[PBE] Ba2AgSi3 (Fddd), +1.2% [001] uniaxial strain: unit cell dimension a = 8.627 Å, cell length b = 14.96 Å, lattice parameter c = 20.08 Å, calculated density = 4.786 g/cm^3, average nearest-neighbor distance ⟨d_NN⟩ = 2.779 Å, shortest Ba–neighbor distance in the first coordination shell = 3.400 Å; vs experiment: Ba2AgSi3 (Fddd): a = 8.613, b = 14.927, c = 19.639 Å (on the paper's own axes)
[LDA] TaWN2 (P3m1): near-Fermi-level density of states (DOS, window half-width ≈ 0.2 eV) = 0.757 states/eV per atom, average band velocity magnitude at E_F = 2.724 10⁵ m/s
[PBE] BaZrGa2Pb2 (Amm2): calculated VBM–CBM gap = 0.00 eV
[PBE] GeSe, sheet, under an in-plane biaxial strain of +0.75%: VBM depth below vacuum = 4.62 eV
[revPBE] ferroelectric LiNbO3 (R3c): calculated minimum direct band gap = 3.560 eV; vs experiment: smallest direct gap = 3.9 eV (single crystal, 298 K, direct transition)
[PBEsol] Zr5SiN8 (I-4) (remark: doubtful: it includes the strain energy of another functional's geometry): E_f = -1.41 eV per atom
[CHGNet 0.3.0 (machine-learned potential)] ordered Hf0.5Ti0.5N (P-6m2), +2% [1-100] uniaxial strain: strain energy E_s = 2.112 meV/atom, uniaxial normal stress (compression negative) = 3.413 GPa
[PBE] Ti2W2IrCu3 (I4mm): E_f = -0.03 eV per atom
[MACE-MPA-0 (machine-learned potential)] LiIn (Pm-3m), on the lattice of RhIn: v_L (polycrystal) = 4.324 km s⁻¹, transverse sound velocity v_t of the polycrystalline aggregate = 2.309 km s⁻¹, Debye temperature Θ_D from the average sound velocity = 298.7 K
[r2SCAN+D3(BJ)] TaMo3S8 (Pmm2) (remark: doubtful): near-Fermi-level density of states (DOS, window half-width ≈ 0.4 eV) = 0.210 states/eV per atom
[PBE+D3(BJ)] TaNbW2S4Se4 (P-6m2), +1.6% biaxial strain parallel to (0001): V/N = 19.8 Å3/atom
[LDA] Pb2CdI6 (P3m1): C13 = 10.80 GPa, C33 = 23.24 GPa, C44 = 6.86 GPa
[PBEsol] ordered InP0.25As0.75 (Pmm2), -1.2% biaxial strain parallel to (001): strain energy E_s = 1.944 meV/atom, average in-plane normal stress (+ tensile, − compressive) = -0.955 GPa
[MACE-MPA-0 (machine-learned potential)] Y2SeTe2 (P-6m2): G_VRH = 15.91 GPa, isotropic Young's modulus in the Voigt–Reuss–Hill (VRH) scheme = 42.28 GPa, C11 = 68.01 GPa, C12 = 47.01 GPa, C13 = 6.51 GPa, C33 = 113.3 GPa
[PBEsol] LaIn2 (Imma): E_f = -0.56 eV per atom
[PBE] FeF2 (P4_2/mnm): max. atomic spin moment m_s = 3.767 Bohr magnetons; vs experiment: ordered moment = 4.05 μB (rutile, powder, for Fe, neutron diffraction)
[SevenNet-0 (machine-learned potential)] Ba2TeO5 (C2/c) (remark: without LO-TO splitting): ω_max(Γ) = 665 cm⁻¹
[PET-OMat-S (machine-learned potential)] Mg3HgS2Se2 (Pmm2): E_f = -1.03 eV per atom
[r2SCAN] InPO4 (Pnma), +2.4% strain along the [010] axis, no transverse cell relaxation: calculated VBM–CBM gap = 3.55 eV; vs experiment: unstrained InPO4 (orthorhombic, Cmcm): band gap = 4.5 eV
[HSE06@PBE] ordered Sn0.5Si0.5O2 (Cmmm), under biaxial strain of -4.5% in the (100) plane, other dimensions fixed: calculated VBM–CBM gap = 5.17 eV
[PBEsol] FeB-type TiSi (Pnma), +3% uniaxial strain along [100], other dimensions held: near-Fermi-level density of states (DOS, window half-width ≈ 0.2 eV) = 0.322 states/eV per atom, strain energy E_s = 8.579 meV/atom, uniaxial normal stress (compression negative) = 6.418 GPa
[r2SCAN+rVV10] Ga3PAs2 (Imm2): V/N = 21.7 Å3/atom
[PBE] ordered W0.5Mo0.5N (P6_3/mmc), +0.75% biaxial strain parallel to (0001) (remark: without LO-TO splitting): ω_max(Γ) = 549 cm⁻¹
[PBEsol] Hf4CN2 (Cmme), pressurized to 10 GPa: near-Fermi-level density of states (DOS, window half-width ≈ 0.4 eV) = 0.458 states/eV per atom
[PBE] Ta5Al2C3 (R-3m), +1% biaxial strain parallel to (0001): calculated VBM–CBM gap = 0.00 eV
[HSE03] Mg2LuTaO6 (P4/mmm): calculated minimum direct band gap = 1.589 eV
[PBEsol] InGaSeTe (Ima2), -3.6% biaxial strain parallel to (001): strain energy E_s = 14.38 meV/atom, average in-plane normal stress (+ tensile, − compressive) = -2.403 GPa
[LDA] Na3LiI4 (P-43m): m_h* (harmonic average over directions) = 1.129 m₀
[PBEsol] rock-salt NaH: V/N = 13.8 Å3/atom; vs experiment: volume = 14.53 Å³/atom (diffraction)
[PBE] TiTaN2 (P4/mmm): calculated VBM–CBM gap = 0.00 eV
[PBEsol] C3Si (P-4m2): calculated density = 3.350 g/cm^3, average nearest-neighbor distance ⟨d_NN⟩ = 1.686 Å, unit cell dimension a = 2.785 Å, lattice parameter c = 4.099 Å, C-site bond length averaged over the 4 nearest neighbours = 1.702 Å
[LAK] PbCdSe2 (P3m1), at 2 GPa (remark: doubtful): m_h* (harmonic average over directions) = 0.600 m₀